DFT results

At the r2SCAN0 level, orthorhombic PbBaO₃ (remark: without LO-TO splitting) shows a highest optical phonon frequency at Γ of 695 cm-1.
According to HSE06, tetragonal SnSr₂O₄ (P4₂/ncm) (remark: without LO-TO splitting) has a highest optical phonon frequency at Γ of 761 cm-1.
At the r2SCAN level, chalcopyrite CuBSe₂ (remark: without LO-TO splitting) shows a highest optical phonon frequency at Γ of 579 cm-1.
At the r2SCAN level, trigonal Ta₂CdBa₃O₉ (P3̄m1) (remark: without LO-TO splitting) shows a highest optical phonon frequency at Γ of 828 cm-1.
According to r2SCAN+U, cubic Mo₂MgO₄ (Fd3̄m) (remark: without LO-TO splitting) has a highest optical phonon frequency at Γ of 617 cm-1.
At the r2SCANh level, monoclinic NbCsS₅ (P2₁/c) (remark: without LO-TO splitting) shows a highest optical phonon frequency at Γ of 540 cm-1.
According to r2SCAN+U, Ni2Co(PO4)2 (P21/c) (remark: without LO-TO splitting) has a highest optical phonon frequency at Γ of 1132 cm-1.
According to r2SCAN, rhombohedral AlS (R3m) (remark: without LO-TO splitting) has a highest optical phonon frequency at Γ of 500 cm-1.
At the r2SCAN+U level, kagome-staircase V₂Ni₃O₈ (remark: without LO-TO splitting) shows a highest optical phonon frequency at Γ of 891 cm-1. In the lab, it shows a highest zone-centre phonon of 885 cm⁻¹ (orthorhombic Kagome-staircase, powder, 300 K, FTIR transmission).
At the r2SCANh level, rhombohedral Ga₂Sr₃O₆ (R3̄) (remark: without LO-TO splitting) shows a highest optical phonon frequency at Γ of 819 cm-1.
At the r2SCAN level, tetragonal CaLi₂SiS₄ (I4̄2m) (remark: without LO-TO splitting) shows a highest optical phonon frequency at Γ of 525 cm-1.
According to HSE06, beta-Al2TiO5 (Cmcm) (remark: without LO-TO splitting) has a highest optical phonon frequency at Γ of 907 cm-1.
At the r2SCAN level, Sm3AlO6 (Cmc21) (remark: without LO-TO splitting) shows a highest optical phonon frequency at Γ of 739 cm-1.
According to r2SCAN+U, monoclinic CrMgP₂O₇ (C2) (remark: without LO-TO splitting) has a highest optical phonon frequency at Γ of 1172 cm-1.
According to r2SCAN, rhombohedral ScSbO₃ (R3m) (remark: without LO-TO splitting) has a highest optical phonon frequency at Γ of 669 cm-1.
At the r2SCAN level, BaCdO2 (Pnma) (remark: without LO-TO splitting) shows a highest optical phonon frequency at Γ of 483 cm-1.